CuZnSe₂ in R3m, (112̄0) face, 7.9 Å thick film; PBE; surface energy 0.35 J/m²
HZO (HfZrO₄) in Pmmn; LDA (remark: doubtful: it includes the strain energy of another functional's geometry); formation energy -3.84 eV per atom
LaY3Al8 in P-4m2; LDA; density of states within about 0.4 eV of the Fermi level 0.538 states/eV per atom
W3MoSe8 in Pmm2, S substituting for Se (site 3 of 4), 1 in 16; PBE+D3(BJ); lattice constant a 3.272 Å; lattice constant b 12.75 Å; lattice constant c 5.667 Å; mean distance from the doped site to its 3 nearest neighbours 2.411 Å; change in volume per atom -0.716 %
WPtPd in Imm2, Pd(W)⁰, 27-atom supercell, -1.2% in-plane biaxial strain, (001)-oriented in the ordered crystal's frame; r2SCAN; density of states within about 0.4 eV of the Fermi level 0.593 states/eV per atom
ZrTi₂O in Cmmm, (100) face, 11.7 Å thick film; r2SCAN; density of states within about 0.2 eV of the Fermi level 0.840 states/eV per atom
zabuyelite (lithium carbonate), (001) face, 8.7 Å thick film; PBEsol; theoretical band gap 5.12 eV; vs observed: bulk Li2CO3 (C2/c): optical gap = 7.5 eV (roughly, between 7.1 and 7.6 eV by the onset's assumed shape, at 295 K, by reflection electron energy loss spectroscopy)
SnSi₃Ge₄ in Cm, v(Sn)⁰, 32-atom simulation cell, with respect to the elemental phases; MACE-MPA-0 (machine-learned potential); formation energy 1.59 eV